Computed values

Compound; Space group; Case; Method; Remark; Result; observed
trigonal ordered GaTe0.75Se0.25; P3m1; -; r²SCAN+D3(BJ); -; "lattice constant a 3.998 Å; c lattice constant 16.74 Å; volumetric mass density 5.306 g/cm^3; avg. NN distance rNN 2.521 Å"; -
SnCr3O7; P21/m; -; PBE+U; -; largest on-site spin moment 2.750 μ_B; -
tetragonal ordered Sn1.5Ge0.5C; I-4m2; +0.75% uniaxial strain along [110]; DFT (PBEsol); -; mean atomic volume 20 Å³ per atom; -
tetragonal CaPb2Zr3O9; P4mm; -; optB88-vdW; doubtful: it includes the strain energy of another functional's geometry; heat of formation -3.1 eV/atom; -
orthorhombic Mo2RhPt; Pmm2; +1.6% biaxial strain in the (100) plane; MACE-MPA-0 (machine-learned potential); -; "E_strained − E_unstrained 9.567 meV atom⁻¹; average in-plane stress (tensile positive) 6.267 GPa"; -
HfSTe; P3m1; +1% uniaxial strain along [11-20]; AM05; -; "D(E) averaged from about 0.2 eV below to about 0.2 eV above EF 0.209 states/eV per atom; mean Fermi velocity ⟨vF⟩ 3.833 10⁵ m/s"; -
CoAl; Cm; +1% biaxial strain in the (010) plane; DFT (PBEsol); -; "distance from Co to its farthest first-shell neighbor 2.896 Å; relative change in the (010) interplanar spacing -0.776 %"; -
rhombohedral HfPd3; R-3m; -; PET-OMat-S (machine-learned potential); -; mean atomic volume 16 Å³ per atom; HfPd3 (P63/mmc): volume = 15.57 Å³/atom (diffraction)